Computed values

Calculations on CsCu2F7 (P4/mmm, tetragonal) with r2SCAN yield a calculated Eg^dir of 1.54 eV.

With HSE06, we obtain for RbBiF4 (I41md) a calculated Eg^dir of 6.58 eV.

Calculations on BaB2C2 (I4/mcm, tetragonal) with r2SCAN yield a calculated Eg^dir of 0.30 eV.

Calculations on Cs2PdP2 (Cmcm, orthorhombic) with PBE yield a calculated Eg^dir of 1.16 eV.

With HSE06, we obtain for CsLuTe2 (R-3m, rhombohedral) a calculated Eg^dir of 2.63 eV.

With r2SCAN+rVV10, we obtain for BiGeTaO6 (C2, monoclinic) a calculated Eg^dir of 3.54 eV.

Measurements on ZnIn2S4 (hexagonal, P63mc) find a band gap of 2.5 eV (powder, 300 K, UV-Vis diffuse reflectance). With PBE, we obtain for zinc indium sulfide (ZnIn2S4) (C2/m, monoclinic) a calculated Eg^dir of 1.27 eV.

Calculations on RbAuI3 (C2/m, monoclinic) with HSE06 yield a calculated Eg^dir of 1.28 eV.